{"formula": "MnCoB2", "sg": "P21/m", "measured": "Co0.5Mn0.5B (alloy, Pnma): saturation moment per atom = 0.4245 μB (VSM)", "xc": "PBE", "magnetic moment per atom [μB per atom]": 0.49}
{"formula": "LiPdHg2Bi2", "sg": "F222", "xc": "PBE", "magnetic moment per atom [μB per atom]": 0.00}
{"formula": "Ta4NiB4H", "sg": "Immm", "xc": "r2SCAN", "magnetic moment per atom [μB per atom]": 0.00}
{"formula": "Lu4B2O9", "sg": "P21/m", "xc": "HSE06", "magnetic moment per atom [μB per atom]": 0.00}
{"formula": "SiC", "sg": "Pmn21", "xc": "r2SCAN", "magnetic moment per atom [μB per atom]": 0.00}
{"formula": "Ba2LaNbO6", "sg": "P21/c", "xc": "HSE06", "magnetic moment per atom [μB per atom]": 0.00}
{"formula": "Mn2NbSn", "sg": "F-43m", "xc": "r2SCAN", "magnetic moment per atom [μB per atom]": 1.39}
{"formula": "Ca5Ti2N10", "sg": "I4/mmm", "xc": "r2SCAN", "magnetic moment per atom [μB per atom]": 0.12}